Calculated properties

SrBiFeO4 (space group P21/m) was studied in hybrid DFT (HSE06), where its calculated smallest valence-to-conduction band separation at the same k-point equals 3.82 eV and its calculated band gap with SOC equals 3.59 eV.

Hg3SeS2 (space group Cmc21) was studied in hybrid DFT (HSE06), where its calculated smallest valence-to-conduction band separation at the same k-point equals 0.26 eV, its calculated band gap with SOC equals 0.23 eV and its calculated smallest same-k valence-to-conduction gap with SOC equals 0.23 eV.

Within hybrid DFT (HSE06), Ca(NH3)(H5BN)2 (space group P21/c) is found to have a calculated smallest valence-to-conduction band separation at the same k-point of 6.12 eV and a calculated band gap with SOC of 6.04 eV.

Within r²SCAN+rVV10, K6Tl3Cl14 (space group P3) is found to have a calculated smallest valence-to-conduction band separation at the same k-point of 0.57 eV and a calculated band gap with SOC of 0.52 eV.

Within hybrid DFT (HSE06), TlCuPO4 (space group C2/c) is found to have a calculated smallest valence-to-conduction band separation at the same k-point of 3.48 eV and a calculated band gap with SOC of 3.42 eV.

Cs2TlInBr6 (space group Fm-3m) was studied in r²SCAN+rVV10, where its calculated smallest valence-to-conduction band separation at the same k-point equals 2.65 eV and its calculated band gap with SOC equals 1.84 eV.

Li3Tl2Br5 (space group C2/m) was studied in hybrid DFT (HSE06), where its calculated smallest valence-to-conduction band separation at the same k-point equals 4.22 eV, its calculated band gap with SOC equals 3.59 eV and its calculated smallest same-k valence-to-conduction gap with SOC equals 3.90 eV.

Within hybrid DFT (HSE06), EuMgCdP2 (space group P3m1) is found to have a calculated smallest valence-to-conduction band separation at the same k-point of 1.38 eV.

Within hybrid DFT (HSE06), Cs3Pb2(CO3)3I (space group C2/m) is found to have a calculated smallest valence-to-conduction band separation at the same k-point of 4.58 eV, a calculated band gap with SOC of 3.98 eV and a calculated smallest same-k valence-to-conduction gap with SOC of 4.11 eV.

Within hybrid DFT (HSE06), orthorhombic Ag2SO4 (space group Fddd) is found to have a calculated smallest valence-to-conduction band separation at the same k-point of 3.29 eV and a calculated band gap with SOC of 2.99 eV. Experiment gives it an optical gap of 3.86 eV (at room temperature, by diffuse reflectance, on a polycrystalline sample).

K2ZnCr4O14·2H2O (space group P-1) was studied in hybrid DFT (HSE06), where its calculated smallest valence-to-conduction band separation at the same k-point equals 4.16 eV and its calculated band gap with SOC equals 4.12 eV.

Within hybrid DFT (HSE06), NaCu3TiTe4 (space group P-43m) is found to have a calculated smallest valence-to-conduction band separation at the same k-point of 2.15 eV, a calculated band gap with SOC of 1.84 eV and a calculated smallest same-k valence-to-conduction gap with SOC of 2.15 eV.

Within hybrid DFT (HSE06), K2CuU3S8 (space group R3m) is found to have a calculated smallest valence-to-conduction band separation at the same k-point of 0.26 eV.

Ag2CoCl4 (space group I-42m) was studied in r²SCAN+U+rVV10, where its calculated smallest valence-to-conduction band separation at the same k-point equals 2.57 eV.

Li2Sr5Cl12 (space group C2/m) was studied in hybrid DFT (HSE06), where its calculated smallest valence-to-conduction band separation at the same k-point equals 6.24 eV and its calculated band gap with SOC equals 6.19 eV.

Rb2HgZn2Se4 (space group C2/m) was studied in hybrid DFT (HSE06), where its calculated smallest valence-to-conduction band separation at the same k-point equals 1.54 eV, its calculated band gap with SOC equals 1.53 eV and its calculated smallest same-k valence-to-conduction gap with SOC equals 1.53 eV.